Simulation summary

AM05 gives TmNi2B2C (space group I4/mmm) (remark: 4f moments left out) a magnetic moment of 0.00 μB/atom.
HSE06+D3 gives caesium thiocyanate (space group Pnma, no. 62) an isotropic shear modulus of 4.88 GPa, a tensile modulus (isotropic) of 13.2 GPa, an isotropic Poisson ratio ν of 0.353, an elastic stiffness constant C11 of 21.1 GPa, an elastic stiffness constant C12 of 7.4 GPa and an elastic stiffness constant C13 of 16.7 GPa.
rVV10 gives kagome-staircase nickel orthovanadate a Ni spin moment of 1.48 Bohr magnetons. Experimentally, it has an ordered moment of 2.28 μB (single crystal, for Ni, 0.1 K, single-crystal neutron diffraction).
DFT-r2SCAN gives Cs2MgSn3Se8 (space group P212121, no. 19) an a-axis lattice constant of 8.004 Å and a lattice constant c of 18.666 Å. As measured, it has a = 7.905, b = 12.766, c = 18.474 Å (293 K, diffraction, on the paper's own axes).
DFT-r2SCAN predicts that orthorhombic calcium dihydride has an atomic volume of 11.8 A^3/atom. In the lab, it shows a volume of 12.25 Å³/atom (150 K, diffraction).
r2SCANh predicts that EuF3 (space group Pnma) has an atomic volume of 12.7 A^3/atom. When EuF3 (Pnma) is measured, the volume is 12.74 Å³/atom (diffraction).
HSE06+D3 predicts that zincblende copper monochloride has a highest vibrational frequency at Γ including longitudinal-transverse optical splitting of 215 cm^-1 and a wavenumber of the LO mode at the zone centre of 215 cm^-1. Measurements on it find a zone-centre LO phonon of 220 cm⁻¹.
DFT-PBEsol gives V2CAs (space group P63/mmc, no. 194) an E_form of -0.63 eV/atom.